[RPBE] HfPtP2Cl2 (space group P2/m) (remark: doubtful: it includes the strain energy of another functional's geometry): formation enthalpy = -0.38 eV atom⁻¹
[LDA] Sn₂GeTe₃ (space group P3̄m1): a = 4.272 Å, c-axis lattice parameter = 10.75 Å, mass per unit volume = 6.769 g/cm³, average nearest-neighbor distance = 3.024 Å, min. Te–1NN distance = 2.951 Å, longest center-to-vertex distance in the Te coordination polyhedron = 3.103 Å
[PET-OMat-S (machine-learned potential)] Sn3C2Ge (space group Imm2): lowest Γ-point phonon frequency excluding acoustic modes (imaginary reported as negative) = 70.54 cm^-1
[PBEsol] NiPt (space group P3̄m1): density of states within about 0.2 eV of the Fermi energy = 1.889 states/eV per atom, Fermi velocity averaged over the Fermi surface = 2.352 10⁵ m/s, spin polarisation of the electronic states near the Fermi level = -71.76 %, max. atomic spin moment ms = 0.796 μB, ħω_p (directional average) = 6.424 eV, in-plane Drude plasma frequency = 6.733 eV; vs experimental value: Ni0.5Pt0.5 (alloy, Fm-3m): ordered moment 0.28 μB (for Ni, magnetic diffuse neutron scattering)
[PBE] ScTaInC (space group P63mc), +0.8% biaxial strain in the (0001) plane: density of states within about 0.2 eV of the Fermi energy = 0.273 states/eV per atom
[PBE] In₂GaAs₃ (space group P6₃mc), -0.5% biaxial strain in the (0001) plane: a = 4.242 Å, c-axis lattice parameter = 21.16 Å, mass per unit volume = 5.277 g/cm³, average nearest-neighbor distance = 2.580 Å, min. As–1NN distance = 2.502 Å, longest center-to-vertex distance in the As coordination polyhedron = 2.686 Å
[PBE] Ge2STe (space group Cm), -3% biaxial strain in the (100) plane (remark: doubtful: the gap is so narrow that the bands may be inverted): average electron effective mass = 0.20 m_e
[PBEsol] double perovskite Sr₂ZnTeO₆ (space group I4/m): average electron effective mass = 0.35 m_e
[PBE] PtCu (space group P6₃/mmc), on the lattice of CoCu: density of states within about 0.2 eV of the Fermi energy = 0.321 states/eV per atom, Fermi velocity averaged over the Fermi surface = 9.510 10⁵ m/s
[SevenNet-0 (machine-learned potential)] Sn₂CuO₃ (space group Cmm2): bulk modulus B0 = 28 GPa
[PET-MAD-S 1.6 (machine-learned potential)] Hg₄S₃Se (space group P3m1): lowest Γ-point phonon frequency excluding acoustic modes (imaginary reported as negative) = 18.77 cm^-1
[PBEsol] TiCoNi₂Ge₄ (space group Pm) (remark: doubtful): a = 5.407 Å, lattice parameter b = 3.702 Å
[PBE] TaNb₂WC₂ (space group P3m1), P3m1 order with 40% unlike pairs: a = 3.114 Å, c-axis lattice parameter = 9.756 Å, mass per unit volume = 11.64 g/cm³, average nearest-neighbor distance = 2.170 Å
[r²SCAN+SOC] Ti₂S₃Se, two-dimensional crystal (remark: doubtful: the gap is so narrow that the bands may be crossed or inverted): calculated band gap = 0.02 eV
[PBE] CdBeF₄ (space group Cmmm): calculated band gap = 3.92 eV
[MEAM (force field)] Mn₂FeNi (space group P4mm), +1.5% uniaxial strain along [100]: total energy per atom referenced to zero strain = 1.225 meV per atom, σ (uniaxial, tension positive) = 2.115 GPa